First-principles data

At the r²SCAN level, Y3Pd5 (Cmcm) shows a net magnetic moment μ of 0.00 Bohr magnetons per atom.
According to r2SCAN+rVV10, antiperovskite Ni3ZnC has a net magnetic moment μ of 0.00 Bohr magnetons per atom.
At the r²SCAN level, KLiTlGaF6 (F-43m) shows a D_calc of 5.47 g/cm3, an E_compound − E_competing phases of 10 meV/atom and a cohesive energy of the solid of 4.12 eV per atom.
At the r²SCAN level, magnesium pyroarsenate (P21/c) shows a mean atomic volume of 11.7 Å3/atom. Measurements on Mg2As2O7 (C2/m) find a volume of 11.77 Å³/atom (diffraction).
At the r²SCAN level, the (210) facet of WSi (P213) shows an E_surf of 2.57 J/m².
At the r²SCAN level, V5O8(PO4)3 (P4/n) shows a mean atomic volume of 11.7 Å3/atom.
According to r²SCAN, MnFe2Ge3 (Cmmm) has a shear modulus of 73 GPa and an elastic modulus of 178 GPa.
At the HSEsol level, Cs4CuInGe2S8 (C2) shows an enthalpy of formation of -0.90 eV per atom.
According to r²SCAN, Gd4Y12O23 (P1) has a D_calc of 5.65 g/cm3, an E_compound − E_competing phases of 23 meV/atom and a cohesive energy of the solid of 7.11 eV per atom.
According to r²SCAN, the (001) facet of Y2MgCu2 (P4/mbm) has an E_surf of 1.18 J/m².
At the r²SCAN level, Li6Hf2TiN6 (P31m) shows a D_calc of 6.13 g/cm3 and a cohesive energy of the solid of 5.01 eV per atom.
At the r2SCAN+rVV10 level, CsBS4 (P4/ncc) shows a calculated bandgap of 2.36 eV.